First-principles data

crystal; space group; system; lab value; functional; remark; result
Nb5CoRu5Pt; Imm2, no. 44; -; -; SevenNet-l3i5 (machine-learned potential); -; atomic volume 16 Å³ per atom
TiNb2S2Se4; P3m1, no. 156; -; -; rMS-RPBEl; -; N(E) within ~0.2 eV of EF 0.730 states/eV per atom
SrCaY4O8; F-43m, no. 216; (001) in-plane biaxial strain of -0.8%; -; r²SCAN; -; "crystal density 4.476 g/cc; average nearest-neighbor distance 2.285 Å; shortest Sr–neighbor distance in the first coordination shell 2.384 Å; distance from strontium to the furthest atom in its first coordination sphere 2.384 Å; out-of-plane strain ε⊥ for the (001) orientation 0.985 %"
UMn2Ge2; I4/mmm, no. 139; +3.6% (001) biaxial strain, out-of-plane dimension fixed; UMn2Ge2 (I4/mmm): net moment = 1.2 μB/atom (roughly, at a low temperature, by pulsed-field magnetisation, on a single crystal); PBEsol; -; net spin moment 1.2 μB/atom
NaLiSc2S4; P3m1, no. 156; -4.5% (0001) biaxial strain, out-of-plane dimension fixed; -; r²SCAN; doubtful: the cell may not be fully relaxed; calculated band-gap energy 1.5 eV
Ir7Ge2Si2; P3m1, no. 156; -; -; LAK; -; N(E) within ~0.4 eV of EF 0.484 states/eV per atom
YFeIrSi2; I-4m2, no. 119; -; -; r2SCAN+rVV10; -; atomic volume 16 Å³ per atom
A15 V3Ge; Pm-3n, no. 223; +1.5% uniaxial strain parallel to [110]; -; PET-OMAD-S (machine-learned potential); -; "energy difference ΔE with respect to the unstrained lattice 1.579 meV atom⁻¹; uniaxial normal stress (compression negative) 2.610 GPa"
dimorphite (tetraarsenic trisulfide); -; -; -; HSE06+D3; doubtful: the cell may not be fully relaxed; calculated band-gap energy 3.0 eV
ScGaN2; P3m1, no. 156; under an applied pressure of 3 GPa; -; HSE06; -; calculated lowest direct bandgap 3.562 eV
Sr2CN2H2; P-3m1, no. 164; -; -; PET-MAD-S 1.6 (machine-learned potential); -; wavenumber of the lowest-lying optical phonon at the Brillouin zone centre (negative if imaginary) 71.66 1/cm
La4AsS3; R-3m; -; -; PET-OMat-S (machine-learned potential); -; bulk modulus B0 75 GPa
GaAl6P4As3; R3m, no. 160; -; -; r²SCAN; -; enthalpy of formation -0.7 eV atom⁻¹
BaYCu2Sn2; P-3m1; on the lattice of BaYCu2Pb2; -; r²SCAN; -; "average nearest-neighbor distance 2.935 Å; average distance from the Sn site to its 3 nearest neighbors 2.728 Å"
Ti8Re; I4/mmm; -; -; HSE12s; -; calculated band-gap energy 0.0 eV
MoCrIr6; P4/mmm, no. 123; -1.5% uniaxial strain parallel to [100]; -; PET-OMat-S (machine-learned potential); -; "energy difference ΔE with respect to the unstrained lattice 5.423 meV atom⁻¹; uniaxial normal stress (compression negative) -8.201 GPa"